compound	space group	system	method	remark	formation energy from the elements [eV atom⁻¹]	experiment
Sn2Re2S7Se	P3m1	-	PET-OMat-S (machine-learned potential)	doubtful: it includes the strain energy of another functional's geometry	-0.10	-
AgCu$_{2}$Sb	P3m1, No. 156	-	PW91	-	0.19	-
Cu4CoPtNi2	P4mm	-	PET-OMat-S (machine-learned potential)	-	0.07	-
cubic PbTiO$_{3}$	-	input space group Pmmm, No. 47	r2SCAN meta-GGA	-	-2.52	PbTiO3 (macedonite, P4mm): formation enthalpy -1198.7 kJ/mol (298.15 K)
HfTi3O8	Amm2	-	GGA-PBEsol	-	-3.19	-
Ge2SSe	Amm2	-	rev-vdW-DF2	-	-0.28	-
ScSbTe$_{3}$	R3m, No. 160	-	rev-vdW-DF2	doubtful: it includes the strain energy of another functional's geometry	-0.66	-
Hf$_{3}$Al$_{3}$C$_{5}$	P6$_{3}$/mmc, No. 194	-	r2SCAN meta-GGA	-	-0.76	-
MgSnO$_{2}$	P4/nmm, No. 129	-	RPBE	doubtful: it includes the strain energy of another functional's geometry	-1.63	-
SnGe	Imm2	-	r2SCAN meta-GGA	-	0.06	-
PtAg	P6$_{3}$/mmc, No. 194	-	GGA-PBEsol	-	-0.03	-
Ba2AlTaO6	Fm-3m	started as C2/m	MACE-MPA-0 (machine-learned potential)	-	-3.14	-
Ge$_{2}$Al$_{2}$S$_{5}$	P-3m1, No. 164	-	r2SCAN+rVV10	doubtful: it includes the strain energy of another functional's geometry	-0.75	-
CuAu-type CuInSe$_{2}$	-	-	DFT-LDA	doubtful: it includes the strain energy of another functional's geometry	-0.39	CuInSe2 (I-42d): formation enthalpy -200 kJ/mol
TlGaSeTe	R3m	-	DFT-LDA	-	-0.25	-
In$_{4}$GaSb$_{3}$N$_{2}$	Imm2, No. 44	-	GGA-PBEsol	-	0.07	-
ZrHfO$_{4}$	P2$_{1}$, No. 4	-	GGA-PBEsol	doubtful: it includes the strain energy of another functional's geometry	-3.56	-
SnSi4C5	Cm	-	PET-MAD-S 1.6 (machine-learned potential)	-	-0.06	-
CdHgSTe	P3m1	-	GGA-PBE	-	-0.27	-
Mg$_{2}$Sn$_{3}$O$_{5}$	R3m, No. 160	-	GGA-PBEsol	-	-1.63	-
TaNbS$_{5}$	P2/m, No. 10	-	rSCAN	doubtful: it includes the strain energy of another functional's geometry	-0.73	-
TaVSe$_{5}$	Pm, No. 6	-	GGA-PBE	doubtful: it relaxed to a cell whose proportions differ from the given one's by over 8%	-0.44	-
β-SrSi$_{2}$	I4$_{1}$/amd, No. 141	-	GGA-PBEsol	-	-0.43	formation enthalpy -120.9 kJ/mol (298 K, Knudsen effusion mass spectrometry and weight loss)
Sr$_{2}$ZrPbO$_{6}$	Fm-3m, No. 225	-	GGA-PBE	doubtful: it includes the strain energy of another functional's geometry	-2.49	-